Computed values

Crystal; Space group; System; measured; Theory; Remark; Result
Nb4AsP3; Cm; +1% equibiaxial strain in (001); -; LDA; -; volume 15.9 Å³ per atom
PtFe3Mn4O12; P-1; -; -; PBE+U; -; "lattice constant a 6.512 Å; lattice constant b 6.512 Å; lattice constant c 6.514 Å"
TaNbCo4; R-3m; (0001) biaxial strain, ε_∥ = +4.5%, ε_⊥ = 0; -; AM05; -; net magnetic moment 0.27 μB per atom
Co4SnP10; R3m; -; -; PBE; -; formation energy -0.09 eV per atom
Mg3SeTe2; Imm2; +2.25% equibiaxial strain in (010); -; LAK; -; volume 32.6 Å³ per atom
InBPAs; R3m; -; -; PBEsol; -; "lattice constant a 3.738 Å; lattice constant c 19.01 Å; density 5.014 g/cm³; mean distance to the nearest neighbour 2.141 Å"
HgZnS2; P3m1; -1% equibiaxial strain in (10-10); -; PBEsol; -; lowest optical phonon at the zone centre (negative if imaginary) 37.03 cm⁻¹
niobium monophosphide; I4_1md; -; -; PBEsol; -; volume 15.5 Å³ per atom
HfZrCl8; P2; (001) biaxial strain, ε_∥ = +1.5%, ε_⊥ = 0; -; GLLB-SC; -; computed smallest direct gap 6.093 eV
zinc monoxide; -; -1.5% equibiaxial strain in (0001); unstrained ZnO (P63mc): volume 11.80 Å³/atom (diffraction); WC; -; volume 11.7 Å³ per atom
InGa3N3As; P3m1; -1.2% [0001] uniaxial strain; -; PBEsol; -; computed band gap 0.00 eV
Sr2Mg2MnF10; C2/m; -; -; r²SCAN; -; largest spin moment on one atom 4.610 μB
Li2RhScO4; P-3m1; -; -; PBEsol; -; computed band gap 1.00 eV
Pb2MoO5; C2/m; -; -; PBE; -; hole mass (harmonic mean over directions) 2.441 m_e
InAlAsBi; Pmm2; -; -; PBE; without LO-TO splitting; highest zone-center phonon frequency 299 cm⁻¹
WC-type NbN; P-6m2; -; "a = 2.95 Å (WC type, Nb-rich limit of homogeneity range); NbN (cubic, Fm-3m): density 8.47 g/cm³ (298 K)"; PBE; -; "lattice constant a 2.960 Å; lattice constant c 2.881 Å; density 8.123 g/cm³; mean distance to the nearest neighbour 2.235 Å; shortest distance from Nb to its first shell of neighbours 2.235 Å; longest distance from Nb to its first shell of neighbours 2.235 Å"